Simulation summary

wurtzite Si0.5Ge0.5 (P63mc) | GFN1-xTB (tight binding) | theoretical minimum vertical band gap 1.043 eV
2H-copper indium oxide | PBE | mean atomic volume 14 Å3/atom; vs experimental value: CuInO2 (R-3m): volume 13.60 Å³/atom (diffraction)
PbSiGe2 (P3m1), +3.6% shear strain between [11-20] and [1-100] | r2SCAN+rVV10 (remark: doubtful: it includes the strain energy of another functional's geometry) | ΔE vs. the undeformed cell 3.598 meV atom⁻¹
ordered Sn0.0625Si0.4375Ge0.5 (Cm), biaxially strained by -1.2% in the (100) plane | GFN1-xTB (tight binding) (remark: doubtful: the gap is so narrow that the bands may be inverted) | harmonic mean of the directional hole effective masses 0.191 m0
MoGa4 (Immm) | PBEsol (remark: doubtful) | unit-cell parameter a 3.883 angstrom
AlB2-type titanium diboride | r2SCAN | mean atomic volume 9 Å3/atom; vs experimental value: volume 8.55 Å³/atom (diffraction)
antifluorite dilithium telluride (Fm-3m), uniaxial strain ∥ [001]: +2.25% | PBE | ΔE vs. the undeformed cell 1.320 meV atom⁻¹ | uniaxial stress (tension positive) 0.878 GPa
zirconium(III) bromide (P63/mcm), biaxially strained by +1.6% in the (11-20) plane | PBE+D3(BJ) (remark: doubtful) | D(E) averaged from about 0.2 eV below to about 0.2 eV above EF 0.419 states/eV per atom
8H-zinc monosulfide, external pressure of 6 GPa | LDA | harmonic mean of the directional hole effective masses 0.408 m0; vs experimental value: ZnS (phase not stated) at ambient pressure: hole mass 0.57 m_e (average weighted mass)
MnFeNi6 (P4/mmm), biaxially strained by -1% in the (001) plane | PBE | net magnetic moment μ 1.2 Bohr magnetons per atom
WMoS4, sheet, -0.75% uniaxial strain in its plane, at right angles to a shortest lattice vector | revPBE+SOC | E_vac − E_VBM 5.6 eV
ordered CdS0.5Se0.5 (Cm), ordering with Cm symmetry, 50% of pairs unlike | LDA | E_f -0.6 eV/atom
SrAl2ZrO6 (R32) | PBE | E_f -3.0 eV/atom
ordered Sn0.5Si0.25Ge0.25O2 (Pmmm), biaxially strained by -1% in the (001) plane | PBEsol | unit-cell parameter a 2.976 angstrom | length of lattice vector b 6.350 angstrom | lattice constant c 6.560 angstrom | D_calc 6.243 g/cm^3 | mean nearest-neighbor separation 1.895 angstrom | shortest Sn–X distance (X in the first shell) 1.977 angstrom
InAl5Sb6 (P3m1) | PBEsol (remark: without LO-TO splitting) | ω_max(Γ) 324 cm⁻¹
ordered CdW0.5Mo0.5O4 (P2) | MACE-MPA-0 (machine-learned potential) | lowest optical phonon frequency at Γ (imaginary shown as negative) 79.99 cm⁻¹
ordered VNiGe0.25Si0.75 (Pm) | PBEsol | D_calc 6.829 g/cm^3 | mean nearest-neighbor separation 2.329 angstrom | unit-cell parameter a 5.952 angstrom | length of lattice vector b 3.523 angstrom | lattice constant c 6.904 angstrom | β (conventional cell) 90.00 degrees
wurtzite indium monophosphide | PBE0@PBE | theoretical energy band gap 1.8 eV; vs experimental value: InP (P63mc): band gap 1.42 eV (nanostructure, 300 K, photoluminescence)
Ti2Ni2GeSi3 (Pm), +2% biaxial strain in the (001) plane | r2SCAN | D(E) averaged from about 0.2 eV below to about 0.2 eV above EF 0.602 states/eV per atom
SiCO4 (P2) | WC | theoretical energy band gap 6.5 eV
germanium(II) sulfide, two-dimensional (2D) nanosheet | vdW-DF2 | theoretical energy band gap 1.6 eV
IrCoNi2Si4 (Pm), +2.4% (001) biaxial strain, out-of-plane dimension fixed | PBEsol | mean nearest-neighbor separation 2.322 angstrom | shortest Si–X distance (X in the first shell) 2.278 angstrom | first-shell Si bond distance (max.) 2.777 angstrom
ferroelectric LiTaO3 (R3c) | SCAN | theoretical minimum vertical band gap 4.227 eV; vs experimental value: smallest direct gap 4.9 eV (298 K)
ordered SnPtS3.5Se0.5 (P3m1), -2.25% (0001) biaxial strain, out-of-plane dimension fixed | LDA | conduction-band effective mass 0.35 m0